AlGaIn2P3Sb (No. 8), +2% biaxial strain in the (001) plane; HSE06; longest distance from Al to its first shell of neighbours: 2.625 Å; strain normal to the (001) plane: -1.997 %
anatase-type ZrO2 (I41/amd); r²SCAN (remark: without LO-TO splitting); highest zone-center phonon: 619 cm⁻¹; vs measured: ZrO2 (monoclinic, P21/c): highest zone-centre phonon = 753 cm⁻¹ (powder, Raman spectroscopy)
Ga2Ag2La (No. 139); PET-MAD-S 1.6 (machine-learned potential); shear modulus (Hill average): 30.56 GPa; Young's modulus (Hill average): 81.56 GPa; elastic constant C11: 120.6 GPa; elastic constant C12: 60.99 GPa; elastic constant C13: 69.92 GPa; elastic constant C33: 98.52 GPa
CaIrRuSi2 (I-4m2), on the lattice of CaIrRuGe2; PBEsol (remark: without LO-TO splitting); highest zone-center phonon: 362 cm⁻¹
Be2CaAs2 (No. 164); PET-MAD-S 1.6 (machine-learned potential); volume: 17.7 Å³ per atom
alpha-GaAgO2 (No. 166), -1.5% uniaxial strain along [1-100]; BEEF-vdW; volume: 12.6 Å³ per atom; vs measured: unstrained GaAgO2 (Pna21): volume = 13.59 Å³/atom (293 K, diffraction)
SnC2N4 (No. 224); HSE06 (remark: without LO-TO splitting); highest zone-center phonon: 2431 cm⁻¹
AuTa4C2P (No. 187); r²SCAN; phonon-limited resistivity at 300 K: 31.5 μΩ cm